DFT results

| Formula | Symmetry | System | Theory | Remark | Result | measured |
|---|---|---|---|---|---|---|
| PtN₂O₂ | R-3m | +2.4% uniaxial deformation along [1-100] | HSE06+D3(BJ) | - | theoretical band gap 2.99 eV | - |
| ZnRbCsH₄ | Cmcm | - | DFT-r2SCAN | - | ΔHf -0.17 eV atom⁻¹ | - |
| CuTa | P2₁/m | - | DFT-r2SCAN | - | ΔHf 0.12 eV atom⁻¹ | - |
| Li₂Ba₂AsBi | Pmma | - | BEEF-vdW | - | theoretical band gap 0.65 eV | - |
| C₂F₃N | Cmc2₁ | P = 3 GPa | HSE06+D3 | doubtful | directionally averaged hole effective mass (harmonic mean) 5.427 mₑ | - |
| C6Al2Cl10N2S4 | P-1 | at 0.5 GPa | DFT (LDA) | - | volume per atom 19.5 Å^3/atom | C6Al2Cl10N2S4 (P-1) at ambient pressure: volume = 22.63 Å³/atom (293 K, diffraction) |
| diamond cubic Si | Fd-3m | - | DFT-HSE06 | - | theoretical band gap 1.20 eV | band gap = 1.1 eV (diamond cubic) |
| Cr₂Nb₂RuN₅ | Imm2 | - | HSE12 | - | net magnetic moment μ 0.44 Bohr magnetons per atom | - |